DFT results

Task: estimate the PBEsol result for CsAg2I3 (space group Cmcm).
Answer: V/N 39 Å^3/atom
In experiments on CsAg2I3 (Pnma), the volume is 39.52 Å³/atom (diffraction).

Q: What does PBEsol give for the ordered HgS0.5Se0.25Te0.25 (010) surface (space group Cm) (10.8 Å film)?
A: The E_vac − E_CBM is 4.8 eV.

Q: What does optB88-vdW give for rock-salt AlAs (space group Fm-3m) (remark: doubtful: it includes the strain energy of another functional's geometry)?
A: The E_form is -0.3 eV atom⁻¹.
In the lab, AlAs (F-43m) shows a formation enthalpy of -29 kcal/mol.

Q: What does rVV10 give for 3R-MoTe2 (space group R3m)?
A: The V/N is 27 Å^3/atom.
As measured, MoTe2 (P63/mmc) has a volume of 24.96 Å³/atom (diffraction).

Q: What does rev-vdW-DF2 give for Ta substituting for W in WMoSe2Te2 (space group P-6m2) (1 in 4)?
A: The ΔE_sub is -0.5 eV.

Task: estimate the r²SCAN result for the CoTiSi (001) surface (space group Pnma) (10.3 Å film).
Answer: work function Φ 3.7 eV

Task: estimate the PBE result for neutral V_Te (6-fold site) in a sheet of Sb2Te3 (35-atom cell).
Answer: vertical height h between the lowest and highest atoms 7.651 Å, average outward breathing displacement of the defect's nearest neighbours -0.077 Å and largest displacement magnitude among host-lattice atoms 0.264 Å

Task: estimate the PBE result for the δ-WN (11-20) surface (space group P-6m2) (4.3 Å film).
Answer: electronic density of states near the Fermi level (within about 0.2 eV) 0.660 states/eV per atom

Q: What does PBEsol give for Ti_Ta in VTaC2 (space group R-3m) (1 in 7)?
A: The ΔE_sub is -0.8 eV.

Q: What does PBE+D3(BJ) give for InBi2SbS6 (space group Cm)?
A: The E_form is -0.4 eV atom⁻¹.

Q: What does PBE give for Cd_Ca in CaGe2 (space group P-3m1) (1 in 9)?
A: The lattice parameter a is 4.025 Å, the c-axis lattice parameter is 5.067 Å, the average nearest-neighbor distance at the 6-coordinate dopant site is 3.067 Å and the relative change in mean atomic volume is -0.338 %.

Q: What does PBE+D3(BJ) give for a 2D sheet of VHfS4 (space group P2/c) (2 layers)?
A: The net magnetic moment μ is 0.2 Bohr magnetons per atom.

Task: estimate the PBEsol result for ordered Ga0.4Al0.6P0.8As0.2 (space group R3m).
Answer: shear modulus (VRH average) 46.83 GPa, E_VRH 118.3 GPa, C11 155.1 GPa, C12 52.46 GPa and C13 42.56 GPa

Task: estimate the PBE result for a (100) slab of Al4Ti (about 11 Å thick ({210} on the underlying cubic axes), with Ga for the outermost Al).
Answer: electronic density of states near the Fermi level (within about 0.2 eV) 0.562 states/eV per atom

Task: estimate the PBEsol result for WIn3Al3O12 (space group R3) (remark: doubtful: it includes the strain energy of another functional's geometry).
Answer: energy of mixing ΔE_mix (reference states: In6WO12 and Al6WO12, both in space group R-3) 50.21 meV/atom

Q: What does r²SCAN+D3(BJ) give for GaInNAs (space group Pmc21) (remark: doubtful: it includes the strain energy of another functional's geometry)?
A: The E_form is -0.1 eV atom⁻¹.

Q: What does LDA give for the NiCo2Si6 (100) surface (space group I4/mmm) (3.8 Å film)?
A: The work function Φ is 4.9 eV.

Task: estimate the mBJ result for LuYGe2O7 (space group C2) (remark: doubtful).
Answer: reciprocal of the direction-averaged inverse hole effective mass 4.410 mₑ

Task: estimate the r²SCAN result for a 2D sheet of ordered InSe0.75S0.25.
Answer: lattice parameter a 3.998 Å, b 6.918 Å, average nearest-neighbor distance ⟨d_NN⟩ 2.606 Å, vertical height h between the lowest and highest atoms 5.372 Å and Se–neighbour distance averaged over the 3 closest atoms 2.645 Å

Task: estimate the MACE-MPA-0+D3(BJ) (machine-learned potential) result for InSc2Y2N5 (space group R-3m).
Answer: E_form -1.5 eV atom⁻¹

Q: What does PBEsol give for AuAgK2O4 (space group P-1)?
A: The shear modulus (VRH average) is 25.32 GPa, the E_VRH is 66.68 GPa, the largest normal-mode wavenumber at the simulation cell's Brillouin-zone center is 571.6 cm^-1, the ν (Hill average) is 0.317, the longitudinal sound speed in the polycrystalline material is 3.976 km s⁻¹ and the speed of sound (shear waves, polycrystal) is 2.058 km s⁻¹.

Task: estimate the r²SCAN result for the VLi2O2F (100) surface (space group C2/m) (8.8 Å film).
Answer: average nearest-neighbor distance ⟨d_NN⟩ 1.915 Å, slab thickness between the outermost nuclei 7.523 Å and shortest interatomic distance 1.679 Å

Task: estimate the HSE06 result for neutral V_N (site 1 of 2) in β-Si3N4 (42-atom cell).
Answer: calculated largest gap near E_F 3.132 eV, calculated HOMO-LUMO energy gap ΔE_HL 0.000 eV, total spin moment m_s of the cell 1 Bohr magnetons and maximum local spin moment 0.111 Bohr magnetons
When undoped Si3N4 (amorphous) is measured, the band gap is 5.0 eV (298 K).

Task: estimate the PBEsol result for InAsSb2Se2Te4 (space group Imm2).
Answer: electronic density of states near the Fermi level (within about 0.4 eV) 0.539 states/eV per atom